We ran DFT-r2SCAN on Re₃B (Cmcm) and found that its cell parameter a is 2.898 Å, its lattice parameter b is 9.353 Å, its lattice parameter c is 7.289 Å, its theoretical density is 19.15 g/cm³, its mean NN distance is 2.228 Å and its smallest first-neighbour distance of rhenium is 2.213 Å. Experimentally, Re3B (Cmcm) has a = 2.89, b = 9.313, c = 7.258 Å (diffraction, on the paper's own axes) and a density of 19.4 g/cm³. When germanium disulphide-II is calculated with PBE+D3(BJ), the cell volume per atom is 23 Å^3/atom. When it is measured, the volume is 22.88 Å³/atom (diffraction). When MnCoNi2 (Pmmm) (+1% uniaxial strain along [100]) is calculated with DFT-PBEsol, the near-Fermi-level density of states (DOS, window half-width ≈ 0.4 eV) is 1.268 states/eV per atom, the highest spin magnetic moment among all atomic sites is 2.771 μ_B, the strain-induced change in total energy is 0.902 meV/atom and the tension-positive uniaxial stress is 2.738 GPa. When SnHgSe₂ (R-3m) is calculated with DFT-r2SCAN, the near-Fermi-level density of states (DOS, window half-width ≈ 0.2 eV) is 0.355 states/eV per atom and the mean Fermi velocity ⟨v_F⟩ is 6.768 10⁵ m/s. When Ge₂As₂STe₄ (R3m) is calculated with rev-vdW-DF2, the cell parameter a is 4.031 Å, the lattice parameter c is 51.21 Å, the theoretical density is 5.792 g/cm³, the mean NN distance is 2.783 Å, the smallest first-neighbour distance of arsenic is 2.825 Å and the longest As bond length in the first coordination shell is 3.028 Å. When A15 niobium stannide (Pm-3n) is calculated with DFT-PBE, the near-Fermi-level density of states (DOS, window half-width ≈ 0.2 eV) is 1.432 states/eV per atom. We ran GFN1-xTB (tight binding) on Ti₄VCN₄ (R3m) (remark: without LO-TO splitting) and found that its ω_max(Γ) is 545 cm-1. When Ir2GaSb (P-6m2) is calculated with DFT-PBE (remark: without LO-TO splitting), the ω_max(Γ) is 181 cm-1. When Mg₂TiGeO₆ (R3) ((10-10)-plane biaxial strain: -0.8%) is calculated with DFT-PBE, the cell volume per atom is 10 Å^3/atom. We ran DFT-HSE06 on cubic perovskite lead metastannate (under an applied pressure of 9 GPa) and found that its calculated minimum direct energy gap is 4.685 eV. As measured, PbSnO3 (Fd-3m) at ambient pressure has a band gap of 2.8 eV (powder, UV-vis diffuse reflectance). When AgCd₂CCl (Imma) (Cm-ordered) is calculated with PET-OMAD-S (machine-learned potential), the energy per atom referenced to the P4mm atomic arrangement is -7.296 meV/atom. We ran HSEsol on A-type yttrium(III) oxide (P-3m1) and found that its calculated VBM–CBM gap is 5.7 eV. As measured, Y2O3 (Ia-3) has a band gap of 5.6 eV (approximate value). When β-indium(II) selenide (P6₃/mmc) is calculated with DFT-HSE06, the calculated VBM–CBM gap is 1.0 eV. Experiment gives it a band gap of 1.34 eV (12 K, photoluminescence). When TiSiO₄ (titanium orthosilicate) (Cmmm) is calculated with DFT-PBE, the formation enthalpy is -2.7 eV atom⁻¹. We ran DFT-PBEsol on tetragonal sodium metatantalate (P4/mbm) and found that its cell volume per atom is 12 Å^3/atom. Measurements on NaTaO3 (Pnma) find a volume of 12.54 Å³/atom (diffraction). When Si4GeCSn2 (Cm) is calculated with DFT-PBEsol, the cell volume per atom is 21 Å^3/atom. When Al2Ga2P3As (Pm) (at 2 GPa) is calculated with DFT-PBE, the cell volume per atom is 21 Å^3/atom. When TaV₂WCN₃ (P3m1) is calculated with PET-OMAD-S (machine-learned potential), the single-crystal elastic constant C44 is 223.2 GPa. We ran DFT-PBEsol on InAl3N3As (P3m1) (+3% biaxial strain in the (0001) plane, other dimensions held) and found that its near-Fermi-level density of states (DOS, window half-width ≈ 0.2 eV) is 0.118 states/eV per atom, its strain-induced change in total energy is 20.51 meV/atom and its mean in-plane stress (negative in compression) is 7.325 GPa. When AuScPb₂ (Fm-3m) is calculated with DFT (LDA), the near-Fermi-level density of states (DOS, window half-width ≈ 0.2 eV) is 0.819 states/eV per atom and the mean Fermi velocity ⟨v_F⟩ is 4.980 10⁵ m/s. When HfWN₂ (P-6) ((0001)-plane biaxial strain: +1.5%) is calculated with DFT-r2SCAN, the cell volume per atom is 12 Å^3/atom. When a sheet of TaS₂ (tantalum disulphide) is calculated with DFT-PBEsol, the near-Fermi-level density of states (DOS, window half-width ≈ 0.2 eV) is 0.733 states/eV per atom and the average in-plane Young's modulus of the sheet is 107.7 N/m. When Al₈Te₂Se₃S₃ (P3m1) is calculated with PBE+D3(BJ), the theoretical density is 3.383 g/cm³, the mean NN distance is 2.457 Å, the cell parameter a is 3.749 Å, the lattice parameter c is 32.43 Å and the average nearest-neighbor distance at the 4-coordinate Al site is 2.487 Å. We ran DFT-PBEsol on Sc₂In₂YN₅ (R3m) and found that its calculated VBM–CBM gap is 0.7 eV. We ran DFT-PBEsol on Ag₂TeO₃ (silver(I) tellurite) (C2/m) (-1% [100] uniaxial strain) and found that its strain-induced change in total energy is 0.190 meV/atom and its tension-positive uniaxial stress is -0.272 GPa. When ZnIn₂Se₄ (zinc indium selenide) (I-4) ((001)-plane biaxial strain: +2%) is calculated with HSE06@PBE, the calculated minimum direct energy gap is 1.680 eV. When unstrained ZnIn2Se4 (thiogallate, I-4) is measured, the smallest direct gap is 1.82 eV (300 K, optical). When ScB3N4 (P-6m2) is calculated with r2SCAN+rVV10, the near-Fermi-level density of states (DOS, window half-width ≈ 0.2 eV) is 0.143 states/eV per atom. We ran DFT-PBE on RhCo₃Si₄ (R3) (+2.4% (0001) biaxial strain, out-of-plane dimension fixed) and found that its mean NN distance is 2.357 Å, its smallest first-neighbour distance of rhodium is 2.415 Å and its longest Rh bond length in the first coordination shell is 2.838 Å. We ran DFT (LDA) on Ga2AlN3 (P3m1) (+3% uniaxial strain along [11-20], other dimensions held) and found that its mean NN distance is 1.915 Å, its smallest first-neighbour distance of aluminum is 1.887 Å and its longest Al bond length in the first coordination shell is 1.931 Å. We ran HSE06+D3(BJ) on MgCdZn₂S₄ (P3m1) ((0001)-plane biaxial strain: -0.75%) and found that its calculated VBM–CBM gap is 2.8 eV. When SrTi₂HfO₆ (R32) is calculated with DFT-PBE, the near-Fermi-level density of states (DOS, window half-width ≈ 0.2 eV) is 0.391 states/eV per atom, the spin polarization near the Fermi level is 53.42 % and the highest spin magnetic moment among all atomic sites is 0.488 μ_B. We ran SevenNet-l3i5 (machine-learned potential) on Pb2ZrTiO6 (Amm2) (+2% uniaxial strain along [100], other dimensions held) and found that its strain-induced change in total energy is 3.356 meV/atom and its tension-positive uniaxial stress is 3.652 GPa.